formula & space group & lab value & method & remark & result \\
\hline
AgCrSe2 & R3m & ordered moment 2.53 μB (hexagonal delafossite-type, polar R3m, for Cr, 1.5 K, neutron powder diffraction), saturation moment per atom 0.7 μB (hexagonal delafossite-type, polar R3m, single crystal, in a saturating field, pulsed-field magnetization) & r²SCAN+rVV10 & - & maximum atomic magnetic moment μ_max 2.91 μB; saturation magnetisation μ_0M_s 0.00 T; ferromagnetic stabilization energy relative to the lowest competing magnetic order -2 meV per magnetic atom \\
D8₈ Mn5Si3 & - & ordered moment 2.3 μB (for Mn, the largest of the sites' moments) & r²SCAN & - & maximum atomic magnetic moment μ_max 3.26 μB; saturation magnetisation μ_0M_s 1.62 T; absolute spin polarisation at the Fermi level 8 %; ferromagnetic stabilization energy relative to the lowest competing magnetic order 89 meV per magnetic atom \\
Ti3NbIn2N2 & P3m1 & - & r²SCAN & the magnetic order is undecided & maximum atomic magnetic moment μ_max 0.06 μB; saturation magnetisation μ_0M_s 0.01 T; absolute spin polarisation at the Fermi level 1 %; ferromagnetic stabilization energy relative to the lowest competing magnetic order 1 meV per magnetic atom \\
MgZr3Fe8 & R3m & - & r²SCAN & - & maximum atomic magnetic moment μ_max 2.50 μB; saturation magnetisation μ_0M_s 0.96 T; absolute spin polarisation at the Fermi level 8 %; ferromagnetic stabilization energy relative to the lowest competing magnetic order 31 meV per magnetic atom \\
FeSi2 & Fm-3m & - & r²SCAN & - & maximum atomic magnetic moment μ_max 0.93 μB; saturation magnetisation μ_0M_s 0.00 T; absolute spin polarisation at the Fermi level 0.00 %; ferromagnetic stabilization energy relative to the lowest competing magnetic order -14 meV per magnetic atom \\
C14 Laves phase Mo2Ni3Si & - & - & r²SCAN & the magnetic order is undecided & maximum atomic magnetic moment μ_max 0.43 μB; saturation magnetisation μ_0M_s 0.00 T; absolute spin polarisation at the Fermi level 0.00 %; ferromagnetic stabilization energy relative to the lowest competing magnetic order 0.0 meV per magnetic atom \\
LiLa2FeO6 & R-3 & - & HSE06 & - & maximum atomic magnetic moment μ_max 2.61 μB; saturation magnetisation μ_0M_s 0.00 T; ferromagnetic stabilization energy relative to the lowest competing magnetic order -9 meV per magnetic atom \\
La3PN5 & I4/mcm & - & r²SCAN+rVV10 & - & maximum atomic magnetic moment μ_max 0.38 μB; saturation magnetisation μ_0M_s 0.09 T; absolute spin polarisation at the Fermi level 81 %; ferromagnetic stabilization energy relative to the lowest competing magnetic order 17 meV per magnetic atom \\
spiroffite-type Co2Te3O8 & - & - & HSE06 & - & maximum atomic magnetic moment μ_max 2.60 μB; saturation magnetisation μ_0M_s 0.00 T; ferromagnetic stabilization energy relative to the lowest competing magnetic order -13 meV per magnetic atom \\
MgFeGaO4 & P4122 & - & r²SCAN+U & - & maximum atomic magnetic moment μ_max 4.00 μB; saturation magnetisation μ_0M_s 0.00 T; ferromagnetic stabilization energy relative to the lowest competing magnetic order -8 meV per magnetic atom \\
Ti5NbO12 & C2/m & - & r²SCAN & the magnetic order is undecided & maximum atomic magnetic moment μ_max 0.13 μB; saturation magnetisation μ_0M_s 0.06 T; absolute spin polarisation at the Fermi level 75 %; ferromagnetic stabilization energy relative to the lowest competing magnetic order 2 meV per magnetic atom \\
CoZnGa & Pmmm & - & r²SCAN & - & maximum atomic magnetic moment μ_max 1.05 μB; saturation magnetisation μ_0M_s 0.00 T; absolute spin polarisation at the Fermi level 0.00 %; ferromagnetic stabilization energy relative to the lowest competing magnetic order -36 meV per magnetic atom \\
Co2As & Amm2 & - & r²SCAN & - & maximum atomic magnetic moment μ_max 1.62 μB; saturation magnetisation μ_0M_s 0.00 T; absolute spin polarisation at the Fermi level 0.00 %; ferromagnetic stabilization energy relative to the lowest competing magnetic order -16 meV per magnetic atom \\
ScFe4Al8 & I4/mmm & ordered moment 1.23 μB (single crystal, for Fe, 8 K, single-crystal neutron diffraction) & r²SCAN & - & maximum atomic magnetic moment μ_max 1.92 μB; saturation magnetisation μ_0M_s 0.42 T; absolute spin polarisation at the Fermi level 44 %; ferromagnetic stabilization energy relative to the lowest competing magnetic order 10 meV per magnetic atom \\
Eu2AgGa7 & P-4m2 & - & r²SCAN & the magnetic order is undecided & maximum atomic magnetic moment μ_max 6.83 μB; saturation magnetisation μ_0M_s 0.00 T; absolute spin polarisation at the Fermi level 0.00 %; ferromagnetic stabilization energy relative to the lowest competing magnetic order -2 meV per magnetic atom \\
Ti3Sn & Cmcm & - & r²SCAN & - & maximum atomic magnetic moment μ_max 0.91 μB; saturation magnetisation μ_0M_s 0.00 T; absolute spin polarisation at the Fermi level 0.00 %; ferromagnetic stabilization energy relative to the lowest competing magnetic order -33 meV per magnetic atom \\
L11 NiCu & R-3m & - & r²SCAN & the magnetic order is undecided & maximum atomic magnetic moment μ_max 0.45 μB; saturation magnetisation μ_0M_s 0.00 T; absolute spin polarisation at the Fermi level 0.00 %; ferromagnetic stabilization energy relative to the lowest competing magnetic order -3 meV per magnetic atom \\
CaMnTi8(PO4)12 & R-3 & - & r²SCAN+U & the magnetic order is undecided & maximum atomic magnetic moment μ_max 4.36 μB; saturation magnetisation μ_0M_s 0.06 T; ferromagnetic stabilization energy relative to the lowest competing magnetic order 0.0 meV per magnetic atom \\
Mo2FeB2 & P4/mbm & - & r²SCAN & - & maximum atomic magnetic moment μ_max 2.55 μB; saturation magnetisation μ_0M_s 0.00 T; absolute spin polarisation at the Fermi level 0.00 %; ferromagnetic stabilization energy relative to the lowest competing magnetic order -89 meV per magnetic atom \\
Co8Pt3 & C2/m & - & r²SCAN & - & maximum atomic magnetic moment μ_max 2.09 μB; saturation magnetisation μ_0M_s 1.42 T; absolute spin polarisation at the Fermi level 71 %; ferromagnetic stabilization energy relative to the lowest competing magnetic order 63 meV per magnetic atom \\
Mn2TiSe4 & Cm & - & r²SCAN & - & maximum atomic magnetic moment μ_max 4.21 μB; saturation magnetisation μ_0M_s 0.00 T; absolute spin polarisation at the Fermi level 71 %; ferromagnetic stabilization energy relative to the lowest competing magnetic order -69 meV per magnetic atom \\
TbTiGe & I4/mmm & TbTiGe (P4/nmm): ordered moment 9 μB (for Tb, give or take 0.6, at 2 K, by neutron diffraction, on a powder) & r²SCAN & 4f moments left out & maximum atomic magnetic moment μ_max 1.02 μB; saturation magnetisation μ_0M_s 0.35 T; absolute spin polarisation at the Fermi level 34 %; ferromagnetic stabilization energy relative to the lowest competing magnetic order 90 meV per magnetic atom \\
Ca7CuPt2O12 & C2 & - & r²SCAN+rVV10 & the magnetic order is undecided & maximum atomic magnetic moment μ_max 0.63 μB; saturation magnetisation μ_0M_s 0.04 T; ferromagnetic stabilization energy relative to the lowest competing magnetic order -1 meV per magnetic atom \\
Mn2Ga3 & P4/m & - & r²SCAN & - & maximum atomic magnetic moment μ_max 3.43 μB; saturation magnetisation μ_0M_s 0.00 T; absolute spin polarisation at the Fermi level 0.00 %; ferromagnetic stabilization energy relative to the lowest competing magnetic order -84 meV per magnetic atom \\